Calculated properties

formula  symmetry  case  experiment  theory  volume per atom [Å3/atom]
BaTi2PdAs4  Pbcm  -  -  DFT (r2SCAN)  21.0
Cd7GeTe8  P3m1, #156  -  -  HSE06+D3  34.0
Bi2Sb2TeSe5  P2_1/m, #11  -  -  r2SCAN+rVV10  30.6
NbFeTe2  Pmna, #53  -  volume = 22.38 Å³/atom (diffraction)  DFT (PBEsol)  22.3
FeCr3Te6  P-31c  -  -  DFT (r2SCAN)  25.1
ZrAl2NiN4  P3m1, #156  -  -  DFT (r2SCAN)  10.6
SnIn2Ti  P2/m, #10  -  -  DFT (r2SCAN)  22.6
In3B4  C2/m, #12  -  -  DFT (r2SCAN)  16.6
CoI2O8  Ama2  -  -  r2SCAN+U  13.6
MgAlBO4  Pnma  -  volume = 8.66 Å³/atom (diffraction)  DFT (r2SCAN)  8.6
ZnHfRuO6  P-1  -  -  DFT (r2SCAN)  11.2
sodalite-type zinc monoxide  -  -  ZnO (P63mc): volume = 11.90 Å³/atom (293 K, diffraction)  DFT (r2SCAN)  14.5
Fe18Cd5O32  R3m, #160  -  -  r2SCAN+U  11.7
TiZnLiF7  R3, #146  -  -  DFT (r2SCAN)  17.7
SnSrAs  P4/nmm, #129  -  -  DFT (r2SCAN)  30.3
BPS4  I-4  -  BPS4 (I222): volume = 22.15 Å³/atom (diffraction)  DFT (r2SCAN)  19.1
silver orthovanadate  C2, #5  -  Ag3VO4 (C2/c): volume = 14.58 Å³/atom (100 K, diffraction)  DFT (r2SCAN)  14.8
Bi2Sn2SrAs4  P-3m1, #164  -  -  DFT (PBEsol)  27.2
Na7VO6  P213  -  -  DFT (r2SCAN)  13.9
Nb2Sc2Fe2Ba3As2N6S  I4/mmm, #139  -  -  DFT (r2SCAN)  17.7
CdCl2-type cobaltous chloride  R-3m, #166  -  volume = 21.09 Å³/atom (diffraction)  r2SCAN+U+rVV10  20.9
Rh13Mn3Er4B4  Amm2, #38  -  -  DFT (r2SCAN)  14.9
ScZrN  R-3m  -  -  DFT (r2SCAN)  15.6
Na21CaZr12O35(NO2)  Cm  -  -  hybrid DFT (HSE06)  12.8
CsRb2As  Fm-3m  -  -  DFT (r2SCAN)  39.1
Co2Fe2B  P4/nmm, #129  -  -  DFT (r2SCAN)  9.9
TiAl2Sr2O7  P-42_1m, #113  -  -  DFT (r2SCAN)  14.2
ferric fluoride  Pmmn, #59  -  FeF3 (R-3c): volume = 12.98 Å³/atom (diffraction)  r2SCAN+U  12.7
BeMnSi  Cmcm, #63  spin-restricted  -  DFT (r2SCAN)  9.9
CuNi2CrO6  P21/m  -  -  r2SCAN+U  10.5
Bi5SnMn2La  P2_1/m, #11  -  -  r2SCAN+rVV10  28.9
Ra4NaB3N6  Im-3m, #229  -  -  DFT (r2SCAN)  19.1